Calculated properties

We ran r2SCAN on Nb1 Ni1 Ti1(010) surface [No. 46] (film thickness 12.1 Å) and found that its mean NN distance is 2.507 Å, its film thickness (nucleus to nucleus) is 10.57 Å and its minimum interatomic distance is 2.406 Å. When Ni1 Pd1 Ti2 [No. 65] is calculated with r2SCAN+rVV10, the volume is 14.1 Å³ per atom. We ran MACE-MPA-0+D3(BJ) (machine-learned potential) on a neutral missing tin atom (site 2 of 2) in Se10 Sn3 Zr2 [No. 12] (30-atom cell, chemical potentials of the pure elements) (remark: doubtful: the cell, or its vacuum, may be too small for this result) and found that its E_form is 2.73 eV. We ran MACE-MPA-0 (machine-learned potential) on a neutral missing tin atom in Ni1 Pt1 Sc1 Sn1 [No. 216] (32-atom cell, chemical potentials of the pure elements) and found that its E_form is 2.32 eV. When Ga1 Pd1 Y2(110) surface [No. 123] (film thickness 9.9 Å) is calculated with r2SCAN (remark: doubtful), the density of states within about 0.2 eV of the Fermi energy is 0.603 states/eV per atom. When a silver-on-magnesium substitution (9-fold site) in Au1 Ga2 Mg2 [No. 12] (1 out of 12) is calculated with r2SCAN+SOC, the density of states within about 0.4 eV of the Fermi energy is 0.277 states/eV per atom. We ran PET-MAD-S 1.6 (machine-learned potential) on In3 Ru1 [No. 62] and found that its volume is 20.6 Å³ per atom. We ran PBEsol on In1 N4 P1 Zn2 [No. 31] and found that its B0 is 177 GPa. We ran HSE06 on Mo substituting for Si in orthorhombic BeSiN2 [Pna21] (1 in 8) and found that its lattice constant a is 5.042 Å, its length of lattice vector b is 5.792 Å, its unit-cell edge length c is 4.670 Å, its ⟨d⟩ from the doped site to its 4 NNs is 1.958 Å and its volumetric strain based on volume per atom is 2.937 %. We ran r2SCAN on Co1 Ga1 Zr2 [No. 11] and found that its formation energy is -0.45 eV per atom. We ran BEEF-vdW on the (110) surface of TiMnRhCo [F-43m] (6.3 Å film) and found that its density of states within about 0.2 eV of the Fermi energy is 0.774 states/eV per atom, its spin polarisation in the vicinity of the Fermi level is -8.74 % and its maximum atom-resolved spin moment is 3.707 Bohr magnetons. We ran PBEsol on Ag2 Cu3 Pt1(110) surface [No. 47] (film thickness 8.8 Å) and found that its work function Φ is 4.95 eV. We ran HSE06 on a neutral missing magnesium atom (site 6 of 7) in Mg7 O8 Zn1 [No. 8] (32-atom supercell) and found that its calculated largest gap near EF is 2.443 eV, its calculated E_gap (HOMO-LUMO) is 1.393 eV, its total spin moment ms of the cell is 2 Bohr magnetons and its maximum atom-resolved spin moment is 0.627 Bohr magnetons. We ran TASK on Al4 In1 P1 Sb4 [No. 82] and found that its harmonic mean of the directional hole effective masses is 0.270 m0. When Cu2 Ge1 Mn1 S4 [No. 31] is calculated with r2SCAN, the maximum atom-resolved spin moment is 4.306 Bohr magnetons. Experiment gives Cu2 Ge1 Mn1 S4 (Pmn21) an ordered moment of 4.3 μB (for Mn, neutron diffraction). We ran vdW-DF-cx on a phosphorus-on-oxygen substitution (next to 2 Ti and 1 V) in O8 Ti2 V1 W1 [No. 65] (1 out of 16) (remark: not the ground state; doubtful: it includes the strain energy of another functional's geometry) and found that its energy of substitution is 6.89 eV.